- CaGe2 in Cmmm: DFT (PBEsol) formation energy from the elements -0.42 eV atom⁻¹
- WTaSSe3 in P3m1: rev-vdW-DF2 density of states within about 0.2 eV of the Fermi energy 0.477 states/eV per atom
- hexagonal Mo2 N3 Nb1 in P-6m2, hexagonal, +0.5% biaxial strain in the (10-10) plane: PET-OMat-S (machine-learned potential) total energy per atom referenced to zero strain 1.205 meV atom⁻¹, average in-plane stress (tensile positive) 3.489 GPa
- WMo3Te8 in Pmm2, -1% uniaxial strain along [100]: rev-vdW-DF2 unit-cell parameter a 3.499 angstrom, lattice parameter b 14.10 angstrom, unit-cell parameter c 6.137 angstrom, density 8.184 g/cm^3, mean nearest-neighbour (NN) spacing 2.728 angstrom, distance from tellurium to the closest atom in its first coordination shell 2.726 angstrom
- trigonal Ge2 In1 Sb1 Te5 in P3m1, trigonal, -1.5% uniaxial strain along [1-100]: rev-vdW-DF2 total energy per atom referenced to zero strain 1.006 meV atom⁻¹, uniaxial stress (tension positive) -0.682 GPa
- trigonal In1 O3 Sc1 in P3m1, trigonal: MACE-MPA-0+D3(BJ) (machine-learned potential) (remark: without LO-TO splitting) top zone-centre optical mode 623 cm^-1
- rhombohedral Ge1 In1 Sc1 Te4 in R3m, rhombohedral: DFT (r2SCAN) (remark: doubtful: it includes the strain energy of another functional's geometry) formation energy from the elements -0.61 eV atom⁻¹
- W2MoO9 in Cmmm, +1.5% biaxial strain in the (001) plane: HSE06@PBE calculated direct gap E_g,dir 2.436 eV
- tetragonal Mn6 N2 Pt1 Ru1 in P4/mmm, tetragonal, +1.5% biaxial strain in the (001) plane: DFT (PBEsol) (remark: doubtful) (001) out-of-plane strain -0.834 %
- trigonal Si1 Sn3 in P3m1, trigonal, -2.25% uniaxial strain along [0001]: SCAN calculated energy band gap 0.00 eV
- Li5Cl4Br in Immm, +2.4% biaxial strain in the (010) plane: DFT (PBEsol) total energy per atom referenced to zero strain 3.366 meV atom⁻¹, average in-plane stress (tensile positive) 1.375 GPa
- hexagonal Ga1 In1 S1 Se1 in P-6m2, hexagonal: r²SCAN+D3(BJ) directional harmonic mean hole mass ⟨1/m_h*⟩⁻¹ 0.410 mₑ
- cubic Cd1 F3 Li1 in Pm-3m, cubic: SevenNet-0 (machine-learned potential) volume per atom 17.2 A^3/atom
- orthorhombic In1 N3 Sc2 in Immm, orthorhombic, -1.2% uniaxial strain along [100]: DFT (LDA) m_e* 0.39 mₑ
- high quartz (silica), -0.75% uniaxial strain along [0001]: BKS (force field) total energy per atom referenced to zero strain 0.245 meV atom⁻¹, uniaxial stress (tension positive) -0.751 GPa
- Mn3Co6Ga2Sb in P-3m1: PET-OMat-S (machine-learned potential) formation energy from the elements -0.20 eV atom⁻¹
- ZrTi3Si4 in Cmc21, +1.5% biaxial strain in the (100) plane: DFT (r2SCAN) longest Zr bond length in the first coordination shell 2.891 angstrom, (100) out-of-plane strain -1.078 %
- orthorhombic Bi2 Nb1 Ta1 in Imm2, orthorhombic: mBJ calculated energy band gap 0.00 eV
- hexagonal molybdenum phosphide (MoP) in P-6m2, hexagonal, -1% uniaxial strain along [11-20]: DFT (PBE) calculated energy band gap 0.00 eV [expt.: unstrained MoP (P-6m2): band gap = 0 eV (a metal, no gap)]
- orthorhombic cesium copper trichloride (CsCuCl3) in C2221, orthorhombic, -1% biaxial strain in the (001) plane: DFT (PBEsol) longest Cl bond length in the first coordination shell 2.346 angstrom, (001) out-of-plane strain 0.428 %
- rhombohedral Co1 Ni1 O2 in R-3m, rhombohedral: DFT (r2SCAN) calculated energy band gap 0.00 eV
- wurtzite gallium phosphide: DFT (LDA) elastic stiffness coefficient c33 196.5 GPa, elastic stiffness coefficient c44 42.35 GPa, Voigt-Reuss-Hill Poisson ratio ν_VRH 0.262, empirically estimated Vickers hardness 7.891 GPa, polycrystalline longitudinal sound velocity 6.231 km s⁻¹, v_t (polycrystal) 3.541 km s⁻¹ [expt.: GaP (F-43m): Poisson's ratio = 0.31 (single crystal), Knoop hardness = 945 kgf/mm² (300 K), longitudinal speed of sound = 6.32 km/s (298 K), transverse speed of sound = 3.75 km/s]
- WMoSe2Te2 in P-6m2, +1.2% biaxial strain in the (0001) plane: DFT (LDA) m_e* 0.64 mₑ
- zinc-blende GaN in F-43m: DFT (PBEsol) volume per atom 11.4 A^3/atom [expt.: GaN (P63mc): volume = 11.52 Å³/atom (diffraction)]
- corundum V2O3 in R-3c, +2.4% uniaxial strain along [0001]: DFT (PBEsol) largest local spin magnetic moment μ_spin 0.797 μB, total energy per atom referenced to zero strain 4.733 meV atom⁻¹, uniaxial stress (tension positive) 6.858 GPa [expt.: unstrained V2O3 (R-3c): ordered moment = 1.2 μB (for V)]
- monoclinic O5 Ta1 V1 in P2/m, monoclinic, at 5 GPa: MACE-MPA-0 (machine-learned potential) volume per atom 12.5 A^3/atom [expt.: O5 Ta1 V1 (Pnma) at ambient pressure: volume = 16.19 Å³/atom (diffraction)]
- trigonal Al3 As1 P1 Sb1 in P3m1, trigonal, +1.5% shear strain between [0001] and [11-20]: DFT (r2SCAN) mean nearest-neighbour (NN) spacing 2.452 angstrom, distance from aluminum to the closest atom in its first coordination shell 2.370 angstrom, longest Al bond length in the first coordination shell 2.658 angstrom
- cubic manganese aluminum (MnAl) in Pm-3m, cubic, on the lattice of MnPt: WC largest local spin magnetic moment μ_spin 2.677 μB [expt.: unstrained MnAl (τ, P4/mmm): ordered moment = 1.94 μB (for Mn)]
- tetragonal tantalum pentoxide (Ta2O5) in I4/mmm, tetragonal: WC calculated direct gap E_g,dir 1.612 eV [expt.: Ta2O5 (Amm2): band gap = 4.0 eV (powder, diffuse reflectance)]
- orthorhombic Ge4 Si3 Sn1 in Amm2, orthorhombic, -1.2% uniaxial strain along [010]: MACE-MPA-0 (machine-learned potential) total energy per atom referenced to zero strain 0.917 meV atom⁻¹, uniaxial stress (tension positive) -1.059 GPa
- tetrataenite (NiFe), +1.5% biaxial strain in the (100) plane: DFT (PBEsol) density of states within about 0.2 eV of the Fermi energy 0.647 states/eV per atom, average v_F 4.538 10⁵ m/s, spin polarization around the Fermi energy -35.75 %, largest local spin magnetic moment μ_spin 2.566 μB, total energy per atom referenced to zero strain 6.617 meV atom⁻¹, average in-plane stress (tensile positive) 6.704 GPa [expt.: unstrained Fe0.5Ni0.5 (alloy, Fm-3m): ordered moment = 2.54 μB (single crystal, for Fe, 300 K, disordered, neutron scattering)]
- HfTiZr2O8 in I-42m, +0.75% uniaxial strain along [001]: DFT (PBE) m_e* 2.96 mₑ